DFT results

According to DFT-PBEsol, manganese ditelluride (space group Pnnm) has a formation enthalpy of -0.22 eV per atom. Experimentally, MnTe2 (Pa-3) has a formation enthalpy of -30 kcal/mol, or -0.434 eV/atom (298 K). According to revTPSS, yttrium tantalate (space group Cmc21) (remark: doubtful: it includes the strain energy of another functional's geometry) has a formation enthalpy of -3.17 eV per atom. Experimentally, YTaO4 (M' monoclinic, P2/c) has a formation enthalpy of -2067 kJ/mol (powder, 298 K, oxide melt solution calorimetry with literature oxide enthalpies). According to DFT-r2SCAN, carbon dioxide (space group Pa-3) (remark: doubtful: it includes the strain energy of another functional's geometry) has a formation enthalpy of -1.40 eV per atom. According to DFT (LDA), YAlC (space group Cmcm) (remark: doubtful: it includes the strain energy of another functional's geometry) has a formation enthalpy of -0.46 eV per atom. According to SevenNet-0+D3(BJ) (machine-learned potential), C8H7PO2 (space group P21) (remark: doubtful: it relaxed to a cell whose proportions differ from the given one's by over 8%) has a formation enthalpy of -0.20 eV per atom. At the BLYP level, Rb2BaZn2S4 (space group P1) (remark: doubtful: it includes the strain energy of another functional's geometry) shows a formation enthalpy of -1.34 eV per atom. At the DFT-HSE06 level, Tl2Ti2O7 (space group C2/m) shows a formation enthalpy of -2.04 eV per atom. At the DFT-HSE06 level, Y4Ir3Au (space group P4/mmm) (remark: doubtful: it includes the strain energy of another functional's geometry) shows a formation enthalpy of -0.96 eV per atom. According to DFT-PBEsol, LuCoNiAs2 (space group P4/nmm) has a formation enthalpy of -0.75 eV per atom. At the DFT-PBEsol level, YSc4GaN6 (space group P3m1) shows a formation enthalpy of -1.67 eV per atom. At the DFT-r2SCAN level, BaYPt4 (space group F-43m) shows a formation enthalpy of -0.92 eV per atom. At the MACE-MPA-0 (machine-learned potential) level, Ni5Au2Sb (space group I4/mmm) shows a formation enthalpy of -0.03 eV per atom. At the PET-OMat-S (machine-learned potential) level, Bi5As4Te (space group Immm) shows a formation enthalpy of 0.01 eV per atom. According to TM, Ti3Ru2Al (space group P4/mmm) (remark: doubtful: it includes the strain energy of another functional's geometry) has a formation enthalpy of -0.61 eV per atom. At the RPA@r2SCAN level, KBaAs (space group F-43m) shows a formation enthalpy of -0.92 eV per atom. At the MACE-MPA-0 (machine-learned potential) level, Co3Ni2 (space group P4/mmm) shows a formation enthalpy of 0.01 eV per atom.